Computed values

With HSE, we obtain for TiSiO4 [I-4m2] (+1.2% uniaxial strain along [110]) a calculated band-gap energy of 3.6 eV. With GGA-PBE, we obtain for SrZnAsF [P4/nmm] a calculated band-gap energy of 0.7 eV. Calculations on face-centered cubic Ir ([001], [110] shear strain component = +5.4%) with WC yield a calculated band-gap energy of 0.0 eV. When unstrained Ir (Fm-3m) is measured, the band gap is 0 eV (a metal, no gap). Calculations on InB3N4 [P-43m] (+0.75% isotropic strain within the (001) plane) with GW (G₀W₀@PBE) yield a calculated band-gap energy of 4.4 eV. Calculations on antifluorite Li2Se with GW (G₀W₀@PBEsol) yield a calculated band-gap energy of 4.3 eV. With GGA-PBEsol, we obtain for beta-cristobalite SiO2 [I-42d] (+2.25% isotropic strain within the (001) plane) a calculated band-gap energy of 5.7 eV. Measurements on unstrained SiO2 (hexagonal, P3121) find a band gap of 8.9 eV (direct). With LDA, we obtain for TiRuAgAl [I-4m2] a calculated band-gap energy of 0.0 eV. Calculations on ZnTe [F-43m] with r2SCAN+D3(BJ) yield a calculated band-gap energy of 1.9 eV. In the lab, ZnTe (F-43m) shows a band gap of 2.28 eV (zincblende, 300 K). With GGA-PBEsol, we obtain for HfNb2N3 [I4/mmm] (on the lattice of HfZr2N3) a calculated band-gap energy of 0.0 eV. With r2SCAN0, we obtain for PbTiO3 [P4mm] a calculated band-gap energy of 3.9 eV. With GGA-PBEsol, we obtain for PbFCl-type LaSF a calculated band-gap energy of 1.3 eV. In experiments on it, the band gap is 2.8 eV (optical absorption edge). Calculations on Pb4SeS3 [Pm-3m] with GW (G₀W₀@PBE) yield a calculated band-gap energy of 0.5 eV.